{"compound": "WTiO5", "space_group": "Pmn21", "method": "PET-MAD-S 1.6 (machine-learned potential)", "incompressibility [GPa]": 141}
{"compound": "Fe3VN", "space_group": "P4/mmm", "method": "MACE-MPA-0 (machine-learned potential)", "incompressibility [GPa]": 196}
{"compound": "Cr4NiMgO8", "space_group": "F-43m", "system": "+1.2% (111) biaxial strain", "method": "PBEsol", "volume per atom [Å3/atom]": 10.3}
{"compound": "Cd6S5Se", "space_group": "P3m1", "method": "PBEsol", "incompressibility [GPa]": 59}
{"compound": "SnC (tin carbide)", "space_group": "R3m", "system": "(0001) biaxial strain, ε_∥ = +1.5%, ε_⊥ = 0", "method": "PET-MAD-S 1.6+D3(BJ) (machine-learned potential)", "energy relative to the unstrained structure [meV atom⁻¹]": 7.677, "half-trace of the in-plane stress tensor (compression negative) [GPa]": 4.978}
{"compound": "Sn2C3Si3", "space_group": "R3m", "method": "PBE", "ρ_calc [g cm⁻³]": 4.658, "mean distance to the closest neighbouring atom [Å]": 2.023, "lattice constant a [Å]": 3.227, "cell length c [Å]": 42.42, "average distance from the C site to its 4 nearest neighbors [Å]": 1.997}
{"compound": "VS2", "space_group": "P-3m1", "method": "optB88-vdW", "C13 [GPa]": 18.50, "C33 [GPa]": 49.65, "C44 [GPa]": 18.34, "Poisson's ratio (Voigt–Reuss–Hill average)": 0.213}
{"compound": "B6O (boron suboxide)", "space_group": "R-3m", "system": "-1.6% strain applied along the [1-100] axis", "method": "PBEsol", "remark": "without LO-TO splitting", "highest optical phonon frequency at Γ [cm⁻¹]": 1161}
{"compound": "B3AlP3As", "space_group": "P3m1", "method": "rSCAN", "remark": "doubtful: the gap is so narrow that the bands may be inverted", "conduction-band effective mass [m_e]": 0.40}
{"compound": "ordered ZnS0.5Se0.5", "space_group": "F-43m", "method": "optB88-vdW", "formation enthalpy [eV atom⁻¹]": -0.89}
{"compound": "MgGe2O5", "space_group": "P-1", "method": "PBEsol", "remark": "doubtful", "harmonic average of the effective mass of holes over crystal directions [m_e]": 2.845}
{"compound": "MgB2I8", "space_group": "P-3m1", "method": "r2SCAN", "remark": "doubtful: it includes the strain energy of another functional's geometry", "formation enthalpy [eV atom⁻¹]": -0.34}
{"compound": "ordered Cd0.5Zn0.5Se", "space_group": "P3m1", "method": "HSE06", "calculated band gap E_g [eV]": 1.73, "expt.": "Cd0.5Zn0.5Se (alloy, F-43m): band gap 2.1 eV (experimental value quoted from Adachi's 2009 compilation)"}
{"compound": "CoMgO2", "space_group": "P3m1", "method": "PET-OMat-S (machine-learned potential)", "remark": "not the ground state", "C44 [GPa]": 36.80}
{"compound": "Rb2CaZnF6", "space_group": "P4/mmm", "method": "PBEsol", "incompressibility [GPa]": 61}
{"compound": "K2HfMoS6", "space_group": "P4/mmm", "system": "at 6 GPa", "method": "PET-OMat-S (machine-learned potential)", "volume per atom [Å3/atom]": 21.8}